First-principles data

Crystal & Space group & Functional & Result & measured \\
\hline
Cs2KInH6 & Fm-3m & r²SCAN & formation energy per atom -0.2 eV atom⁻¹ & - \\
Mo₂NaO₄ & #11 & GGA-PBEsol & cell volume per atom 12 Å³/atom & - \\
K2GeBr6 & Fm-3m & HSE06+D3 & calculated energy band gap 1.6 eV & - \\
La₄O₄Te₃I₄ & #3 & r²SCAN+rVV10 & B_0 21 GPa & - \\
LiZnP & P63mc & r²SCAN+rVV10 & density 3.86 g cm⁻³; energy above the convex hull of competing phases 37 meV/atom; cohesive energy 2.89 eV atom⁻¹ & - \\
InPb₂CsO₆ & #12 & r²SCAN & cell volume per atom 21 Å³/atom & - \\
CoNi₃NaO₈ & #164 & r²SCAN+rVV10 & density 4.88 g cm⁻³; energy above the convex hull of competing phases 1 meV/atom; cohesive energy 4.55 eV atom⁻¹ & - \\
quadruple perovskite Fe₄Cu₃EuO₁₂ & - & r²SCAN & largest atom-resolved magnetic moment 6.25 Bohr magnetons; saturation magnetic polarisation J_s 0.44 T; abs((N_↑ − N_↓)/(N_↑ + N_↓)) at E_F 60 %; energy gain of the FM state over the most stable alternative spin configuration -12 meV per magnetic atom & - \\
HfLu₂BaO₆ & #146 & HSE & net magnetic moment μ 0.0 μ_B/atom & - \\
MnGa4O8 & C2/m & r²SCAN+U & formation energy per atom -2.1 eV atom⁻¹ & - \\
Mn2TaO3F3 & P21 & r²SCAN+U & formation energy per atom -2.9 eV atom⁻¹ & - \\
FeBrF₂ & #71 & r²SCAN+U & net magnetic moment μ 0.0 μ_B/atom & - \\
Zn₂Ni₅Lu₁₂ & #44 & r²SCAN & formation energy per atom -0.3 eV atom⁻¹ & - \\
Fe₂BaSe₄ & #87 & HSE & cell volume per atom 27 Å³/atom & - \\
Mn₂CaO₄ & #70 & r²SCAN+U & formation energy per atom -2.4 eV atom⁻¹ & - \\
barium zirconate & #74 & HSE & calculated minimum direct energy gap 4.70 eV & BaZrO3 (cubic perovskite, Pm-3m): smallest direct gap 4.89 eV (UV-visible transmittance) \\